Within hybrid DFT (HSE06), CaNi4GeP2 (P4/mmm, No. 123) is found to have a V/N of 13.7 Å^3/atom. In3GaSe3S (R3m) (at 1 GPa) was studied in r²SCAN+D3(BJ), where its V/N equals 26.6 Å^3/atom. BaZrV2O8 (P-3m1, No. 164) was studied in PBEsol+U, where its V/N equals 16.5 Å^3/atom. VWNbRu (F-43m, No. 216) was studied in DFT (r2SCAN), where its V/N equals 15.1 Å^3/atom. Within DFT-PBEsol, RuGa2 (Fddd, No. 70) ((100) in-plane biaxial strain of -2%) is found to have a V/N of 13.5 Å^3/atom. Experimentally, unstrained SiO2 (C2221) has a volume of 15.08 Å³/atom (diffraction). orthorhombic tridymite (SiO2) (C2221) (+2% biaxial strain in the (100) plane) was studied in non-SCC DFTB (tight binding), where its V/N equals 14.6 Å^3/atom. V5WC3 (P3m1) was studied in DFT (r2SCAN), where its V/N equals 11.1 Å^3/atom. Within mBEEF, GaVO4 (I-4) is found to have a V/N of 20.0 Å^3/atom.